Simulation summary

| Compound | Space group | System | Functional | Result | experiment |
|---|---|---|---|---|---|
| double perovskite Ba2FeMoO6 | Fm-3m | - | LDA | electronic density of states near the Fermi level (within about 0.2 eV) 0.196 states/eV per atom; spin polarisation of the electronic states near the Fermi level -99.73 %; maximum local spin moment 3.650 Bohr magnetons | ordered moment 4.1 μB (for Fe, give or take 0.1, at 10 K, by neutron diffraction, on a powder) |
| C40 VSi2 | P6422 | -1.5% biaxial strain in the (10-10) plane | LDA | electronic density of states near the Fermi level (within about 0.2 eV) 0.553 states/eV per atom; ΔE vs. the undeformed cell 8.859 meV/atom; ⟨σ∥⟩ (tension positive) -8.023 GPa | - |
| hexagonal LaAu2 intermetallic | P6/mmm | - | r²SCAN | electronic density of states near the Fermi level (within about 0.2 eV) 0.760 states/eV per atom; avg. Fermi velocity vF 4.852 10⁵ m/s | - |
| orthorhombic CrPbO4 (chromium lead oxide) | Cmmm | +1% biaxial strain in the (001) plane | PBEsol | electronic density of states near the Fermi level (within about 0.2 eV) 0.387 states/eV per atom; spin polarisation of the electronic states near the Fermi level 95.20 %; maximum local spin moment 1.995 Bohr magnetons; ΔE vs. the undeformed cell 1.420 meV/atom; ⟨σ∥⟩ (tension positive) 2.418 GPa | - |